Calculated properties

HSE12s gives intermetallic CoPtCu$_{12}$ [R$\bar{3}$, no. 148] (remark: not the ground state) a net moment of 0.1 μB/atom.
DFT (r2SCAN) predicts that InGa$_{14}$Al$_9$N$_{15}$P$_9$ [P31m, no. 157] has a density of states within about 0.4 eV of the Fermi level of 0.055 states/eV per atom.
HSEsol+SOC gives a (100) surface slab of scandium palladium oxide (Sc$_3$PdO) (slab thickness of about 9 Å, indexed in the ordered cell, Sc atoms nearest the surface replaced with Bi) a work function of 4.0 eV.
DFT (LDA) gives a $\mathrm{Pb_{Ti}}$ center in LiNbO3-type MgTiO$_3$ [R3c, no. 161] (1-in-8 replacement) a theoretical widest gap near the Fermi level of 2.767 eV and a theoretical gap between filled and empty levels of 2.767 eV. In experiments on undoped MgTiO3 (R-3), the band gap is 3.7 eV (298 K).
HISS predicts that Sb2S3 [P21/c] has a theoretical band gap of 2.8 eV. Measurements on Sb2S3 (orthorhombic stibnite, Pnma) find a band gap of 1.7 eV (single crystal, optical absorption).
mBEEF predicts that the (100) surface of Zr2AgAl [I4/mmm] (8.6 Å film) has a density of states within about 0.2 eV of the Fermi level of 0.999 states/eV per atom.
PET-OMat-S (machine-learned potential) predicts that intermetallic Ti$_8$FeCo$_3$In$_4$ [P1, no. 1] has a volume of 17 Å³/atom.
r2SCAN+SOC gives a neutral $\mathrm{V_{Au}}$ center (site 2 of 3) in intermetallic Au$_5$Ag$_6$Sn [Immm, no. 71] (simulation box of 36 atoms) a density of states within about 0.4 eV of the Fermi level of 0.281 states/eV per atom.
HISS gives a (010) slab of Ba$_2$CN$_2$I$_2$ [C2/m, no. 12] (7.1 Å thick film) an electron affinity of 1.5 eV.
rev-vdW-DF2 predicts that Pt substituting for In in TiAl3-type Pd3In [I4/mmm] (1 in 8) has a density of states within about 0.4 eV of the Fermi level of 0.798 states/eV per atom.
DFT (r2SCAN) gives tantalum niobium cobalt silicide (Ta$_3$NbCo$_2$Si$_4$) [C2, no. 5] a bulk modulus of 236 GPa.
vdW-DF2 predicts that In$_3$GaAl$_4$Sb$_7$As [Pm, no. 6] has a volume of 34 Å³/atom.
r2SCAN+D3(BJ) gives ordered Al$_{0.5}$Ga$_{0.5}$Se [Cm, no. 8] a bulk modulus of 31 GPa.
SCAN+rVV10 predicts that SnGeSTe [Pm, no. 6] has a hole mass (harmonic mean over directions) of 0.254 m_e.
hybrid DFT (HSE06) gives a neutral Sn vacancy (site 2 of 2) in SnGe3 [R3m] (32-atom cell) a density of states within about 0.4 eV of the Fermi level of 0.172 states/eV per atom.
DFT (r2SCAN) gives a neutral In interstitial in Mg7In [C2/m] (32-atom cell) a density of states within about 0.4 eV of the Fermi level of 0.370 states/eV per atom.
DFT (PBEsol) predicts that intermetallic CoCu$_2$Al [R3m, no. 160] has a longitudinal speed of sound in a polycrystal of 5.654 km/s, a transverse speed of sound in a polycrystal of 2.891 km/s and an elastic Debye temperature of 423.6 K.
HISS gives a (001) slab of palladium copper germanide (Pd$_6$Cu$_2$Ge) [C2/m, no. 12] (15.4 Å thick film) (remark: doubtful: it includes the strain energy of another functional's geometry) a surface energy of 1.6 J/m2.
HISS predicts that the (10-10) surface of HfN [P63/mmc] (8.1 Å film) has a theoretical band gap of 0.0 eV. Experiment gives bulk HfN (Fm-3m) a band gap of 0 eV (a metal, no gap).
DFT (PBEsol) gives a neutral $\mathrm{V_{Se}}$ center (site 1 of 3) in Cs$_2$GeSe$_4$ [P$\bar{1}$, no. 2] (28-atom cell, chemical potentials of the pure elements) a defect formation energy of 1.2 eV.
DFT (LDA) gives cesium vanadium molybdenum oxide (CsVMo$_2$O$_8$) [P$\bar{3}$m1, no. 164] a net moment of 0.2 μB/atom.
SevenNet-0+D3(BJ) (machine-learned potential) predicts that a (110) slab of gadolinium copper oxide (Gd$_3$CuO$_6$) [P$\bar{1}$, no. 2] (5.9 Å thick film) (remark: doubtful: the cells may differ in a second way, such as a distortion that only some of them made, so their differences needn't come from the stated change) has a surface energy of 1.0 J/m2.
DFT (PBEsol) gives a (10$\bar{1}$0) slab of CmCl$_3$ [P6$_3$/m, no. 176] (12.7 Å thick film) a net moment of 1.8 μB/atom.
N12 predicts that intermetallic Ta$_2$Co$_3$Al$_3$ [P$\bar{4}$m2, no. 115] has a density of states within about 0.4 eV of the Fermi level of 1.042 states/eV per atom, a spin polarisation near the Fermi level of -2.85 % and a largest spin moment on one atom of 0.391 μB.
vdW-DF gives a (010) slab of potassium tantalum oxide (KTaO$_3$) [C2/c, no. 15] (10.6 Å thick film) an electron affinity of 2.5 eV.
DFT (PBEsol) predicts that MgCoF5 [C2/c] (remark: not the ground state) has a largest spin moment on one atom of 3.052 μB.
HSE12s predicts that intermetallic AgCu$_2$Al$_4$ [Fmm2, no. 42] has a volume of 15 Å³/atom.
optB88-vdW gives ordered PuSb$_{0.5}$P$_{0.5}$ [P4/mmm, no. 123] (remark: doubtful: it includes the strain energy of another functional's geometry) an energy of mixing from PuSb and PuP in the Fm-3m structure of 133.0 meV/atom.
PET-MAD-S 1.6 (machine-learned potential) predicts that a neutral $\mathrm{In_{i}}$ center in indium gallium telluride (In$_2$GaTe$_3$) [P$\bar{3}$m1, no. 164] (24-atom cell, chemical potentials of the pure elements) has a defect formation energy of 1.3 eV.
DFT (r2SCAN) predicts that a (110) slab of intermetallic Fe$_2$Ir$_3$Zn [P4/mmm, no. 123] (5.7 Å thick film) has a density of states within about 0.2 eV of the Fermi level of 1.095 states/eV per atom, a spin polarisation near the Fermi level of -25.81 % and a largest spin moment on one atom of 3.184 μB.
vdW-DF-C09 gives the (0001) surface of Cr3N2 [R-3c] (9.4 Å film) a density of states within about 0.2 eV of the Fermi level of 0.855 states/eV per atom.
DFT (LDA) gives a $\mathrm{Sb_{Te}}$ center in K$_3$TaSeTe$_3$ [R3m, no. 160] (1-in-12 replacement) (remark: doubtful: the moment doesn't fit the electron count, so bands are partly filled on this k-mesh) a net spin moment of the cell of 0.751 μB and a largest spin moment on one atom of 0.422 μB.